Task: estimate the r²SCAN result for InAgNa$_{2}$Se$_{2}$ (P$\bar{6}$m2) (cell parameters taken from Na$_{2}$AgAuSe$_{2}$).
Answer: average distance from each atom to its closest neighbor 2.769 angstrom and mean distance between the indium site and the 3 closest atoms 2.571 angstrom

Task: estimate the SevenNet-l3i5 (machine-learned potential) result for Fe$_{2}$Sr$_{3}$O$_{5}$ (Immm).
Answer: incompressibility 88 GPa

Task: estimate the r²SCAN+SOC result for AcSBr (P4/nmm) (ε_[001] = -2.4%, uniaxial).
Answer: average volume per atom 32 Å3/atom

Task: estimate the PBEsol result for AgNaC$_{2}$ (P4/mmm).
Answer: formation energy 0.5 eV per atom

Q: What does LDA give for CdCN2 (R-3m) (+2.4% shear strain between [11-20] and [1-100])?
A: The lowest optical phonon frequency at Γ (imaginary shown as negative) is 196.4 cm^-1, the orientationally averaged electronic relative permittivity ε$_{r}$,∞ is 4.710 and the long-wavelength refractive index n$_{∞}$ averaged over polarisation directions is 2.170.

Q: What does r²SCAN give for HfSnO4 (P2/c)?
A: The calculated energy gap is 4.1 eV.

Task: estimate the PBEsol result for Cu$_{3}$HfSeS$_{3}$ (R3m).
Answer: formation energy -0.6 eV per atom

Q: What does r²SCAN give for NbTaZr$_{2}$O$_{8}$F$_{2}$ (P2) (+1.5% (001) biaxial strain)?
A: The average volume per atom is 14 Å3/atom.

Q: What does r²SCAN+D4 give for RbH (rubidium hydride) (P6$_{3}$/mmc)?
A: The average volume per atom is 26 Å3/atom.
In experiments on RbH (Fm-3m), the volume is 27.35 Å³/atom (298 K, diffraction).

Q: What does HSEsol give for Bi$_{4}$S$_{4}$ICl$_{3}$ (P3m1) (remark: doubtful: it includes the strain energy of another functional's geometry)?
A: The mixing energy relative to BiSCl and BiSI in the P3m1 structure is 0.659 meV per atom.

Task: estimate the TM result for RhIrMoW (Pmmm).
Answer: formation energy -0.2 eV per atom

Task: estimate the MACE-MPA-0 (machine-learned potential) result for CGe$_{2}$Si$_{5}$ (Pmm2).
Answer: average volume per atom 18 Å3/atom

Q: What does r²SCAN give for SrAl2Te4 (Cccm)?
A: The electron band mass is 0.32 mₑ.

Q: What does MACE-MPA-0 (machine-learned potential) give for Al$_{4}$PtRu$_{3}$ (Pmmm)?
A: The formation energy is -0.8 eV per atom.

Q: What does PBEsol give for Rh$_{9}$TaZr$_{2}$ (P$\bar{3}$m1)?
A: The aggregate compressional wave velocity V$_{P}$ is 6.043 km/s, the aggregate shear-wave velocity V$_{S}$ is 3.417 km/s and the Debye temperature from elastic constants is 462.4 K.

Q: What does PET-OMAD-S (machine-learned potential) give for B1 burnt lime (-1% (111) biaxial strain)?
A: The E$_{strained}$ − E$_{unstrained}$ is 2.023 meV per atom and the ⟨σ$_{∥}$⟩ (tension positive) is -2.402 GPa.

Task: estimate the rVV10 result for Mo$_{3}$MnS$_{8}$ (R$\bar{3}$m).
Answer: elastic stiffness c13 18.61 GPa, elastic stiffness c33 56.39 GPa, elastic stiffness c44 8.73 GPa, maximum phonon frequency at Γ (simulation cell) 370.1 cm^-1, maximum site-projected spin moment 2.399 μB and Poisson's ratio (Voigt–Reuss–Hill average) 0.277

Task: estimate the PBEsol result for MgCdS2 (P3m1).
Answer: lowest optical phonon frequency at Γ (imaginary shown as negative) 60.50 cm^-1

Q: What does LDA give for Si$_{4}$GeC$_{3}$ (P$\bar{4}$3m)?
A: The N(E) within ~0.2 eV of E$_{F}$ is 0.134 states/eV per atom.

Task: estimate the HSE06 result for PdAuZn (I4mm) (+1.5% biaxial strain in the (001) plane).
Answer: N(E) within ~0.2 eV of E$_{F}$ 0.286 states/eV per atom, average Fermi velocity 9.972 10⁵ m/s, E$_{strained}$ − E$_{unstrained}$ 2.145 meV per atom and ⟨σ$_{∥}$⟩ (tension positive) 1.436 GPa

Q: What does PBEsol give for monoclinic TaBiBa$_{2}$O$_{6}$?
A: The average volume per atom is 16 Å3/atom.

Q: What does HSE06 give for YAg$_{2}$KCl$_{6}$ (R$\bar{3}$)?
A: The calculated energy gap is 4.8 eV.

Task: estimate the SCAN+rVV10 result for fluorite-type cobalt disilicide (Fm$\bar{3}$m).
Answer: average volume per atom 12 Å3/atom
In experiments on CoSi2 (Fm-3m), the volume is 12.87 Å³/atom (diffraction).

Q: What does SG4 give for InCu$_{4}$Mg (F$\bar{4}$3m) (remark: without LO-TO splitting)?
A: The highest-frequency Γ mode without LO–TO splitting is 316 cm^-1.